First-principles data

At the GGA-PBEsol level, the (11-20) surface of MgHg3S3Se in R3m (4.2 Å film) shows a surface energy of 0.2 J/m2.

According to DFT-LDA, the (100) surface of InAlS2 in I4/mcm (7.8 Å film) has a work function of 5.1 eV.

At the HLE17 level, Sr₂SeBr₂ in R3̄m, no. 166 shows a mean electron mass of 0.85 m_e.

At the HSE06 hybrid DFT level, Pt₆Ni₅P in Immm, no. 71 (remark: doubtful: it includes the strain energy of another functional's geometry) shows an energy of formation of -0.4 eV/atom.

At the HSE06+D3 level, a sheet of Zr2S3Se in C2/m (1 layer) shows an electron affinity of 5.0 eV.

According to MACE-MPA-0 (machine-learned potential), ZnSnO3 in R-3c has an energy of formation of -1.7 eV/atom.

At the GGA-PBEsol level, ScIn₃S₆ in P2₁/m, no. 11 shows a transverse speed of sound in a polycrystal of 2.439 km/s and an elastic Debye temperature of 297.7 K.

At the r2SCAN meta-GGA level, BeCu₃Se₂Te₂ in C2, no. 5 shows an energy of formation of -0.2 eV/atom.

At the r2SCAN meta-GGA level, LaPdSb₂(100) surface in P4/nmm, no. 129 (6.7 Å thin film) shows a density of states within about 0.2 eV of the Fermi level of 0.725 states/eV per atom.

At the HSE06 hybrid DFT level, Ru₂Cu₃Al₅ in C2/m, no. 12 shows an energy of formation of -0.5 eV/atom.

According to r2SCAN meta-GGA, a neutral Co-on-Nb antisite in Heusler NbCo2Al in Fm-3m (32-atom cell) has a mean outward shift of the defect site's first shell of neighbours of -0.066 Å and a largest shift of a host atom of 0.066 Å.

According to HSE06 hybrid DFT, the neutral Sr vacancy (site 2 of 3) in Ba₂Sr₈Mg in P4/mmm, no. 123 (vs. pure elements, 33 atoms/cell) (remark: doubtful: it includes the strain energy of another functional's geometry) has a defect formation energy of 1.0 eV.

At the HSE06 hybrid DFT level, In₃PAs₂ in Pm, no. 6 shows a theoretical widest gap near the Fermi level of 0.671 eV and a theoretical gap between filled and empty levels of 0.671 eV. In experiments on In3PAs2 (alloy, F-43m), the band gap is 0.7 eV (0 K, transmission edge and photoluminescence).

According to HSE06 hybrid DFT, TaCo₄Al₅(101) surface in P4/mmm, no. 123 (5.6 Å thin film) has a density of states within about 0.2 eV of the Fermi level of 0.420 states/eV per atom.

At the r2SCAN meta-GGA level, Pd₃AgAu₄In₄ in P3m1, no. 156 shows a theoretical band gap of 0.0 eV.

At the r2SCAN+rVV10 level, the neutral Ca vacancy in CaPd₂Sn in P6₃/mmc, no. 194 (periodic cell with 32 atoms) shows a density of states within about 0.4 eV of the Fermi level of 0.470 states/eV per atom.

At the r2SCAN+SOC level, CaLa₄N₄(001) surface in I4/m, no. 87 (5.3 Å thin film) (remark: doubtful) shows a work function of 2.4 eV.

According to PET-OMat-S (machine-learned potential), the neutral C interstitial in W₂Si in I4/mcm, no. 140 (24-atom cell, Si-rich growth conditions) has a defect formation energy of 2.8 eV.

According to HSE06 hybrid DFT, a Ga substitutional on Sn (next to 3 Ag and 6 Lu) in LuAgSn in P31m, no. 157 (substituted fraction x = 1/9) has a density of states within about 0.4 eV of the Fermi level of 0.185 states/eV per atom.

At the GGA-PBEsol level, Sr₄AuGa(110) surface in P4/mmm, no. 123 (10.9 Å thin film) shows a mean distance to the nearest neighbour of 3.174 Å, a distance between the film's outermost nuclei of 8.304 Å and a shortest distance between two atoms of 3.095 Å.

At the r2SCAN+rVV10 level, bcc vanadium(001) surface (8.9 Å thin film) (remark: doubtful: a missing or small moment may come from starting with too little spin, or none) shows a density of states within about 0.2 eV of the Fermi level of 0.915 states/eV per atom.

According to r2SCAN meta-GGA, Ni₃In(100) surface in I4/mmm, no. 139 (7.5 Å thin film) has a work function of 4.6 eV.

According to GGA-PBEsol, BaCuSb(112̄0) surface in P6₃/mmc, no. 194 (6.8 Å thin film) has a theoretical smallest direct gap of 0.383 eV.

At the r2SCAN-L level, Sc8Mg3ZnGa4 in Pm-3m shows a density of states within about 0.4 eV of the Fermi level of 0.674 states/eV per atom.

According to HSE06 hybrid DFT, a neutral Li interstitial in LiAcSbH in P3m1, no. 156 (vs. pure elements, 32 atoms/cell) (remark: doubtful: it includes the strain energy of another functional's geometry) has a defect formation energy of 1.8 eV.

According to HSE06 hybrid DFT, an As substitutional on Zn in orthorhombic copper zinc silicon selenide (substituted fraction x = 1/4) has a lattice constant a of 7.987 Å, a lattice constant b of 6.739 Å, a lattice constant c of 6.516 Å, a mean distance from the doped site to its 4 nearest neighbours of 2.700 Å and a change in volume per atom of 1.812 %.

At the GGA-PBEsol level, LuAgTe₂(100) surface in P4̄2₁m, no. 113 (6.9 Å thin film) shows an ionization energy of 5.5 eV.

At the HSE06 hybrid DFT level, PtSi₂(001) surface in Pnnm, no. 58 (12.5 Å thin film) (remark: doubtful: it includes the strain energy of another functional's geometry) shows a surface energy of 1.5 J/m2.

According to BEEF-vdW, the neutral Hg vacancy (next to 2 S and 2 Te) in MgHg₂STe₂ in Cm, no. 8 (vs. pure elements, 36 atoms/cell) (remark: doubtful: it includes the strain energy of another functional's geometry) has a defect formation energy of 1.0 eV.

At the HSE06 hybrid DFT level, a neutral Ta vacancy in TaIr5 in Cmmm (36-atom cell) shows a density of states within about 0.4 eV of the Fermi level of 0.547 states/eV per atom.

According to HISS, a slab cut parallel to the (0001) plane of Ag₄Cu (slab thickness ca. 11 Å, Miller indices {111} in the underlying cubic lattice, Au substitution at the outermost Ag positions) has a theoretical band gap of 0.0 eV.

According to r2SCAN meta-GGA, Ba₃La₃As₂PSe₃ in Cm, no. 8 has a bulk modulus of 52 GPa.